According to HISS, Eu3SnSeTe3 (space group R3m) has a magnetic moment per atom of 2.62 μB per atom.

At the DFT-PBEsol level, HfZr6N7 (space group R-3m) (at 9 GPa) shows a N(E) within ~0.4 eV of E_F of 0.313 states/eV per atom.

At the DFT-PBEsol level, intermetallic FeRh3Al2 (space group P4/mmm, #123) (remark: without LO-TO splitting) shows a highest-frequency Γ mode without LO–TO splitting of 383 cm-1.

According to hybrid DFT (HSE06), intermetallic TiFe2Cd (space group P4/mmm, #123) (remark: doubtful) has a N(E) within ~0.2 eV of E_F of 0.440 states/eV per atom, a spin polarization ratio near the Fermi energy of -29.57 % and a highest spin magnetic moment among all atomic sites of 3.004 μB.

At the r²SCAN+rVV10 level, Y2FeMoCSi2 (space group Cm, #8) shows a theoretical E_gap of 0.00 eV.

According to DFT (r2SCAN), Rb2GeBr4 (space group I4/mmm, #139) (in the Cs2GeBr4 lattice) has a stiffness matrix element C33 of 16.14 GPa, a stiffness matrix element C44 of 5.25 GPa, a VRH Poisson's ratio of 0.231, a longitudinal acoustic velocity (polycrystalline average) of 2.497 km/s, a transverse sound velocity v_t of the polycrystalline aggregate of 1.477 km/s and an elastic Debye temperature θ_D of 143.1 K.

According to MACE-MPA-0 (machine-learned potential), the strontium indium gold nitride Sr4In3AuN4 (space group I4mm, #107) (-0.75% biaxial strain parallel to (001)) has a strain energy of 0.767 meV per atom and an average in-plane stress (tensile positive) of -0.805 GPa.

According to DFT-PBEsol, the zirconium platinum silicide Zr2PtSi2 (space group Immm, #71) has a N(E) within ~0.2 eV of E_F of 0.557 states/eV per atom, a VRH shear modulus G of 104.1 GPa, an E_Hill of 261.2 GPa, a VRH Poisson's ratio of 0.255, a longitudinal acoustic velocity (polycrystalline average) of 6.045 km/s and a transverse sound velocity v_t of the polycrystalline aggregate of 3.466 km/s.

At the DFT (r2SCAN) level, CaMoO3 (space group I4/mcm) shows an optical reflectivity at a wavelength of 589 nm of 72.81 %, a real part of the complex refractive index at 589 nm of 0.256, an extinction coefficient k at 589 nm of 1.480, a real part of the complex refractive index at 193 nm of 1.591 and an extinction coefficient k at 193 nm of 0.390.

According to DFT (r2SCAN), Zn2PN3 (space group Cmc21) (+2.4% uniaxial strain along [100]) has a directional harmonic mean hole mass ⟨1/m_h*⟩⁻¹ of 0.855 mₑ, a strain energy of 5.145 meV per atom and a σ (uniaxial, tension positive) of 6.704 GPa.

At the GLLB-SC level, the yttrium gallium chloride YGaCl6 (space group R-3, #148) (in the BiGaCl6 lattice) shows a theoretical lowest direct band-gap energy E_dir of 5.411 eV.

According to r²SCAN+rVV10, intermetallic CrMg3 (space group I4/mmm, #139) (remark: doubtful: it includes the strain energy of another functional's geometry) has a ΔE_f of 0.18 eV per atom.

According to hybrid DFT (HSE06), InCu2SnBi (space group C2/m) has a theoretical E_gap of 0.00 eV.

According to PET-MAD-S 1.6 (machine-learned potential), intermetallic CaRh3Ga2 (space group P6/mmm, #191) (remark: without LO-TO splitting) has a highest-frequency Γ mode without LO–TO splitting of 286 cm-1.

According to PET-OMat-S (machine-learned potential), the zirconium niobium tantalum germanide ZrNbTa2Ge2 (space group P4mm, #99) has a stiffness matrix element C44 of 61.73 GPa and a VRH Poisson's ratio of 0.373.

According to hybrid DFT (HSE06), Sr5Bi2OS (space group P4/mmm, #123) has a V/N of 31.6 Å³ per atom.

According to rigid-ion Morse (force field), gamma-Ni2SiO4 has a V/N of 9.5 Å³ per atom. Experiment gives it a volume of 9.30 Å³/atom (296 K, diffraction).

According to DFT (r2SCAN), intermetallic Nb4Al3 (space group I4/mmm, #139) (-3% biaxial strain parallel to (001)) has a length of lattice vector a of 3.328 Å, a length of lattice vector c of 21.18 Å, a ρ_calc of 6.407 g/cc, an average nearest-neighbor distance of 2.753 Å, a shortest bond length from Nb to its first coordination sphere of 2.720 Å and a longest Nb bond length in the first coordination shell of 3.328 Å.

At the MACE-MPA-0 (machine-learned potential) level, Mn3Al3SiGe2 (space group Aem2, #39) shows a VRH shear modulus G of 85.23 GPa, an E_Hill of 207.8 GPa, a maximum zone-centre vibrational frequency of the computational cell of 405.7 cm-1, an energy relative to the ordered Fmm2 structure of -3.112 meV per atom, a VRH Poisson's ratio of 0.219 and a longitudinal acoustic velocity (polycrystalline average) of 6.215 km/s.

At the PET-OMAD-S+D3(BJ) (machine-learned potential) level, the indium gallium antimonide In5GaSb6 (space group P3m1, #156) (under 4 GPa pressure) shows a V/N of 30.1 Å³ per atom.

At the DFT (LDA) level, Co2AlCu (space group P4mm) shows a N(E) within ~0.2 eV of E_F of 0.532 states/eV per atom, a mean Fermi speed of 3.410 10⁵ m/s, a spin polarization ratio near the Fermi energy of -23.45 %, a highest spin magnetic moment among all atomic sites of 1.508 μB, a magnetocrystalline anisotropy energy (MAE, easy axis positive) of 0.048 meV per atom and a volumetric magnetocrystalline anisotropy K_mc (positive for easy axis, negative for easy plane) of 0.698 MJ/m³.

At the r²SCAN+D3(BJ) level, B2 PbS (under 6 GPa pressure) shows a V/N of 21.7 Å³ per atom. When PbS (Fm-3m) at ambient pressure is measured, the volume is 25.98 Å³/atom (200 K, diffraction).

At the DFT-PBEsol level, the sodium carbide NaC (space group Fm-3m, #225) shows a V/N of 15.7 Å³ per atom. Experimentally, NaC (I41/acd) has a volume of 17.13 Å³/atom (diffraction).

At the DFT (r2SCAN) level, the zirconium oxide Zr3O (space group R32, #155) shows a theoretical E_gap of 0.00 eV.